| Compound | Space group | Case | Theory | Remark | Result | experiment |
|---|---|---|---|---|---|---|
| tetragonal Hf₃AgCu₂ | P4/mmm | - | r²SCAN+SOC | - | E_f -0.01 eV per atom | - |
| monoclinic K₂GaBiO₄ | P2/m | - | HSE06 | - | calculated direct gap Eg,dir 3.306 eV | - |
| orthorhombic Ba₂Ag | Amm2 | - | PET-OMat-S (machine-learned potential) | without LO-TO splitting | highest phonon wavenumber at q = 0 (without LO–TO splitting) 88 1/cm | - |
| Sc2Ir3Zn | P-3m1 | - | PET-OMat-S (machine-learned potential) | without LO-TO splitting | highest phonon wavenumber at q = 0 (without LO–TO splitting) 269 1/cm | - |
| Zn2HgTe3 | I212121 | - | r²SCAN+SOC | - | E_f -0.30 eV per atom | - |
| rhombohedral WS₂ | R3̄m | - | r²SCAN+rVV10 | - | calculated band-gap energy 0.00 eV | WS2 (P63/mmc): band gap 1.49 eV (scanning tunnelling spectroscopy) |
| trigonal Ta₂WSnSe₈ | P3m1 | - | LDA | - | N(E) within ~0.4 eV of EF 0.478 states/eV per atom | - |
| monoclinic Sr₂CdC₃N₆ | C2/m | - | PET-OMAD-S (machine-learned potential) | - | bulk modulus 67 GPa | - |
| trigonal La₂AgIn₃ | P3m1 | external pressure of 4.5 GPa | PET-MAD-S 1.6 (machine-learned potential) | without LO-TO splitting | highest phonon wavenumber at q = 0 (without LO–TO splitting) 174 1/cm | - |
| Fe3Si | Fm-3m | - | MVS | - | magnetic moment 1.79 μB per atom | saturation moment per atom 1.15 μB (D0_3, polycrystal, 300 K, MPMS magnetometry) |
| monoclinic ordered HfS₁.₅Se₀.₅ | Pm | - | HSE06 | doubtful: it includes the strain energy of another functional's geometry | E_f -1.69 eV per atom | - |
| AgTeO | P1 | -3% biaxial strain in the (001) plane, other dimensions held | HSE12 | - | calculated direct gap Eg,dir 1.847 eV | - |
| triclinic MgGa₂Te₃Se | P1 | - | LDA | - | reciprocal of the direction-averaged inverse hole effective mass 0.301 m₀ | - |
| hexagonal ZrAu₂Al | P6₃/mmc | - | EAM (force field) | - | C44 15.85 GPa; Poisson's ratio (Hill) 0.431; polycrystalline longitudinal elastic wave velocity vl 3.297 km s⁻¹; transverse elastic wave velocity in the polycrystal 1.144 km s⁻¹; θD from elastic constants 142.1 K | - |
| monoclinic MnF₂Cl₂ | P2/c | external pressure of 4.5 GPa | GW (G0W0 from HSE06) | - | calculated band-gap energy 3.10 eV | - |
| monoclinic Ni₂PtAu₉ | C2/m | - | r2SCAN | doubtful | spin polarisation near the Fermi level -43.25 %; Voigt–Reuss–Hill shear modulus 26.63 GPa; Young's modulus (Voigt–Reuss–Hill average) 75.56 GPa; largest atomic spin magnetic moment 0.980 μ_B; Poisson's ratio (Hill) 0.419; polycrystalline longitudinal elastic wave velocity vl 3.294 km s⁻¹ | - |
| tetragonal BaMgAg₂Si | I4̄m2 | - | PET-MAD-S 1.6 (machine-learned potential) | - | Voigt–Reuss–Hill shear modulus 22.95 GPa; Young's modulus (Voigt–Reuss–Hill average) 60.16 GPa; C11 94.04 GPa; C12 23.65 GPa; C13 40.93 GPa; C33 77.40 GPa | - |
| 1T-VS₂ | - | +2.4% axial strain along [112̄0] at fixed cross-section | HSE06+D3(BJ) | - | largest atomic spin magnetic moment 1.144 μ_B; E_strain 4.996 meV per atom; axial stress under uniaxial loading (tensile positive) 3.825 GPa | - |
| tetragonal La₂TiNbGe₂ | P4̄m2 | - | r2SCAN | without LO-TO splitting | highest phonon wavenumber at q = 0 (without LO–TO splitting) 262 1/cm | - |
| Cd3SnSeTe3 | P4/mmm | - | SCAN | doubtful: it includes the strain energy of another functional's geometry | E_f -0.34 eV per atom | - |
| orthorhombic Ta₃Nb₂Mo | Cmmm | - | LDA | doubtful: it includes the strain energy of another functional's geometry | E_f -0.04 eV per atom | - |
| orthorhombic Hf₂WPd | Cmmm | - | PBEsol | doubtful: it relaxed to a cell whose proportions differ from the given one's by over 8% | N(E) within ~0.4 eV of EF 0.685 states/eV per atom; highest phonon frequency at q = 0 for the cell used in the calculation 170.3 1/cm | - |
| monoclinic Ca₂N₂Se | C2/c | - | PBEsol | doubtful: two programs disagree under PBEsol | volume 18.0 Å3/atom | - |
| rhombohedral ordered ZnIn₀.₅Ga₁.₅O₄ | R3̄m | - | r²SCAN+D3(BJ)-ATM | - | effective mass of electrons 0.25 m₀ | - |